We ran PBEsol on the Co-Rh-Zn compound Co₄Rh₅Zn in P4/mmm, #123 and found that its average volume per atom is 12.3 A^3/atom.

We ran PBEsol on Na₂H₄InO₄F in P4/nmm, #129 and found that its average volume per atom is 12.5 A^3/atom.

We ran PBEsol on ordered Sc₃Mg₀.₅Zn₀.₅O in Fm3̄m, #225 (+1.6% equibiaxial strain in (110)) and found that its average volume per atom is 17.2 A^3/atom.

We ran rigid-ion Morse (force field) on ordered Mg₂Sn₀.₂₅Si₀.₇₅O₄ in Pm, #6 and found that its average volume per atom is 10.9 A^3/atom.

We ran BLYP on Ga3AlNAs3 in P3m1 and found that its average volume per atom is 22.1 A^3/atom.

When CuAl2PTe2 in I-4m2 is calculated with LDA, the average volume per atom is 24.1 A^3/atom.

We ran TM on the copper hafnium phosphide Cu₂HfP₂ in P3̄m1, #164 (-1.5% equibiaxial strain in (0001)) and found that its average volume per atom is 14.6 A^3/atom.

We ran PBEsol on chalcopyrite zinc silicon phosphide in I4̄2d, #122 (-2.4% equibiaxial strain in (110)) and found that its average volume per atom is 18.1 A^3/atom.

When Ni5Co2Sn in I4/mmm (at 5 GPa) is calculated with MACE-MPA-0 (machine-learned potential), the average volume per atom is 11.7 A^3/atom.

We ran PET-OMat-S (machine-learned potential) on the Ru-Mn compound Ru₇Mn₃ in P3m1, #156 and found that its average volume per atom is 12.9 A^3/atom.

When the La-Co-Ni-Pt compound La₂Co₂NiPt in Pmma, #51 (0% unlike-species pairs, Pmma ordering) is calculated with PBEsol, the average volume per atom is 19.3 A^3/atom.

In the lab, C6H7FO3 (P1) at ambient pressure shows a volume of 8.39 Å³/atom (150 K, diffraction). When C₆H₇FO₃ in P1, #1 (under 4 GPa pressure) is calculated with PET-OMat-S+D3(BJ) (machine-learned potential), the average volume per atom is 7.1 A^3/atom.